First-principles data

Pt4GeSi3 (space group Cm), +6.75% shear strain between [100] and [001] | DFT-PBEsol | calculated energy gap: 0.00 eV
Rb<sub>5</sub>AgTe<sub>3</sub> (space group #189), P = 4 GPa | DFT-r2SCAN | calculated energy gap: 1.32 eV
tetragonal BiOBr (space group P4/nmm) | r2SCAN+D3(BJ) | calculated E<sub>g</sub> (direct): 2.744 eV; vs measured: smallest direct gap = 3.0 eV (293 K, optical absorption)
Mg<sub>2</sub>CdZn<sub>3</sub>O<sub>6</sub> (space group #8) | DFT-r2SCAN | electron effective mass: 0.25 m_e
Sc<sub>2</sub>YN<sub>3</sub> (space group #12), lattice parameters set to Sc<sub>2</sub>InN<sub>3</sub> values | DFT-PBEsol | mean nearest-neighbour distance: 2.228 angstrom | average Y-site bond length (6 nearest neighbors): 2.306 angstrom
titanium(IV) oxide (TiO<sub>2</sub>) (space group #227), -0.75% (110) biaxial strain | GFN1-xTB (tight binding) (remark: doubtful) | hole effective mass (harmonic mean over directions): 2.265 m_e; vs measured: unstrained TiO2 (anatase, I41/amd): hole mass = 0.8 m_e (298 K)
ordered Mg<sub>0.5</sub>Cd<sub>0.5</sub>S<sub>0.5</sub>Se<sub>0.5</sub> (space group #156) | WC | calculated E<sub>g</sub> (direct): 1.229 eV
ordered Hf<sub>0.4</sub>Ti<sub>0.6</sub>N (space group #166) | PBE+SOC | DOS near E<sub>F</sub> (about ±0.2 eV): 0.409 states/eV per atom
bismuth antimonate (BiSbO<sub>4</sub>) (space group #65) | DFT-PBE | mean atomic volume: 14.8 A^3/atom; vs measured: BiSbO4 (C2/c): volume = 12.86 Å³/atom (293 K, diffraction)
β-PtI2 (space group P21/c) | rev-vdW-DF2 | minimum first-shell distance around I: 2.620 angstrom | longest I bond length in the first coordination shell: 2.657 angstrom
Heusler MnFe2Al (space group Fm-3m) | DFT-r2SCAN (remark: not the ground state; doubtful) | DOS near E<sub>F</sub> (about ±0.2 eV): 1.113 states/eV per atom | spin polarization near E<sub>F</sub>: -40.52 %
ordered Hf<sub>0.75</sub>Zr<sub>0.25</sub>O<sub>2</sub> (space group #38), -2.4% strain along [010], no Poisson relaxation | DFT-PBE (remark: doubtful: it includes the strain energy of another functional's geometry) | strain energy E<sub>s</sub>: 25.18 meV per atom
4H-ZnSe (space group P63mc) | MACE-MPA-0 (machine-learned potential) | mean atomic volume: 23.8 A^3/atom; vs measured: ZnSe (F-43m): volume = 22.76 Å³/atom (diffraction)
Ir<sub>5</sub>B<sub>4</sub> (space group #194), +2% (0001) biaxial strain | DFT-PBEsol | a-axis length: 3.579 angstrom | unit-cell parameter c: 18.04 angstrom | ρ: 16.67 g/cm3 | mean nearest-neighbour distance: 2.140 angstrom | minimum first-shell distance around B: 2.042 angstrom | longest B bond length in the first coordination shell: 2.446 angstrom
Fe7Co4Pt3 (space group P4/mmm) | DFT-r2SCAN | calculated energy gap: 0.00 eV
ordered Si<sub>0.5</sub>Sn<sub>0.5</sub> (space group #221) | LDA (VWN) (remark: doubtful: it includes the strain energy of another functional's geometry) | energy relative to the R-3m phase: 180.4 meV per atom
ordered AlP<sub>0.25</sub>As<sub>0.75</sub> (space group #25) | DFT-PBEsol (remark: without LO-TO splitting) | highest phonon wavenumber at q = 0 (without LO–TO splitting): 413 cm^-1
Ti<sub>7</sub>TaSiC<sub>3</sub> (space group #8), shear strain of +1.5% between the [001] and [010] directions | DFT-PBE | DOS near E<sub>F</sub> (about ±0.4 eV): 0.703 states/eV per atom | strain energy E<sub>s</sub>: 0.162 meV per atom | shearing stress: 0.222 GPa
AuAg<sub>2</sub>Cd (space group #225) | RPBE | DOS near E<sub>F</sub> (about ±0.2 eV): 0.301 states/eV per atom | Fermi velocity averaged over the Fermi surface: 13.04 10⁵ m/s
Ni<sub>3</sub>CoN (space group #160) | DFT (LDA) | DOS near E<sub>F</sub> (about ±0.2 eV): 1.084 states/eV per atom | spin polarization near E<sub>F</sub>: -14.93 % | maximum local spin moment: 0.271 μB
ordered Cd<sub>0.5</sub>Mg<sub>0.5</sub>SnO<sub>3</sub> (space group #146), +2.4% (11-20) biaxial strain | DFT-PBE | strain energy E<sub>s</sub>: 9.193 meV per atom | average in-plane stress (tensile positive): 4.701 GPa
Ba2Sb2O5 (space group P21/c) | WC | electron effective mass: 0.54 m_e
Ca<sub>3</sub>ZnF<sub>8</sub> (space group #65) | GW (G₀W₀@PBE) | calculated energy gap: 8.36 eV
Y<sub>3</sub>Sc<sub>4</sub>N<sub>7</sub> (space group #166), 14% unlike-species pairs, R-3m ordering | DFT (LDA) (remark: doubtful: it includes the strain energy of another functional's geometry) | formation energy per atom: -2.40 eV atom⁻¹